DFT results

Q: What does HSE06 hybrid DFT give for tetragonal Bi₂SCl₄ in I4/mcm?
A: The computed lowest direct bandgap is 1.71 eV and the computed Eg^SOC is 1.23 eV.

Q: What does r2SCAN meta-GGA give for trigonal Al₁₄Si₃N₁₈ in P3m1?
A: The density is 3.24 g/cm^3, the energy relative to the most stable decomposition products is 70 meV atom⁻¹ and the cohesive energy is 5.79 eV atom⁻¹.

Task: estimate the DFT (PBEsol) result for orthorhombic W₅V₄S in Cmcm.
Answer: formation energy from the elements -0.29 eV atom⁻¹

Q: What does HSE06 hybrid DFT give for alpha-Al2O3 in R-3c?
A: The average volume per atom is 8.5 Å^3/atom.
In experiments on it, the volume is 8.50 Å³/atom (diffraction).

Q: What does G0W0 from r2SCAN (with r2SCAN's spin-orbit coupling added) give for trigonal Hg₃AsSCl in P3m1?
A: The computed direct bandgap Eg,dir (G0W0 with SOC) is 3.29 eV and the computed G0W0+SOC direct–fundamental gap difference is 0.25 eV.

Task: estimate the r2SCAN meta-GGA result for orthorhombic BeCa₂N₂ in Ibam.
Answer: G 55 GPa and elastic modulus (E) 141 GPa

Q: What does HSE06 hybrid DFT give for monoclinic Al₂InSb₃ in Cc?
A: The computed lowest direct bandgap is 1.62 eV and the computed Eg^SOC is 1.39 eV.

Q: What does r2SCAN+U+rVV10 give for triclinic MnSi₂O₆ in P1̄?
A: The magnetic moment per atom is 0.00 μB per atom.

Q: What does r2SCAN+rVV10 give for the (001) surface of Ra(NO3)2 in Pnma?
A: The E_vac − E_VBM is 6.81 eV.

Task: estimate the r2SCANh result for monoclinic Ta₇V₇MoO₄₀Te in Cm.
Answer: formation energy from the elements -2.68 eV atom⁻¹

Task: estimate the r2SCAN meta-GGA result for the (10-14) surface of Fe6Ga in R-3m.
Answer: surface energy γ 2.32 J m-2

Task: estimate the r2SCAN meta-GGA result for a (0001)-oriented surface of trigonal Ru₂CaO₆ in P3̄1m (remark: may be polar).
Answer: surface energy γ 1.16 J m-2

Task: estimate the r2SCAN meta-GGA result for Mn3CoAs4 in P-3m1.
Answer: computed bandgap energy 0.00 eV

Q: What does r2SCAN+rVV10 give for hexagonal niobium digermanide in P6₂22?
A: The Wulff-averaged surface energy is 1.78 J m-2, the proportion of the equilibrium particle surface occupied by the dominant facet type is 48 %, the flatness of the Wulff polyhedron is 1, the elongation of the equilibrium crystal habit is 1.1, the Wadell sphericity of the Wulff polyhedron is 0.96 and the formation energy of a 5-nanometer particle is -0.147 eV atom⁻¹.

Task: estimate the r2SCAN meta-GGA result for rhombohedral PaLuO₄ in R3̄m.
Answer: computed bandgap energy 3.37 eV

Q: What does r2SCAN meta-GGA give for a (012)-oriented surface of orthorhombic InSc₃O₂ in Pmmn?
A: The work function is 3.70 eV.

Q: What does HSE06 hybrid DFT give for Cd4TeS3 in R3m?
A: The computed bandgap energy is 0.67 eV.

Task: estimate the r2SCAN meta-GGA result for Fe6GeSb3 in R3m.
Answer: magnetic moment per atom 1.50 μB per atom

Task: estimate the r2SCAN meta-GGA result for orthorhombic LaGaO3 in Pnma.
Answer: r2SCAN electronic dielectric constant 4.63

Q: What does r2SCAN meta-GGA give for the (11-20) surface of CrV2Te3 in P6322 (slab: large)?
A: The r2SCAN-calculated hydrogen adsorption energy ΔE_H is -0.12 eV.

Task: estimate the r2SCAN meta-GGA result for trigonal SrSi₄O₉ in P321.
Answer: density 3.63 g/cm^3, energy relative to the most stable decomposition products 49 meV atom⁻¹ and cohesive energy 6.32 eV atom⁻¹

Task: estimate the r2SCAN+U result for pyrochlore neodymium dititanate.
Answer: average volume per atom 12.5 Å^3/atom
As measured, Nd2Ti2O7 (P21) has a volume of 12.26 Å³/atom (293 K, diffraction).

Q: What does r2SCAN meta-GGA give for the (100) surface of AlTaO4 in I41md?
A: The surface energy γ is 1.07 J m-2.

Task: estimate the r2SCAN meta-GGA result for rhombohedral Zr₁₀KO₂N₉ in R3̄m.
Answer: magnetic moment per atom 0.00 μB per atom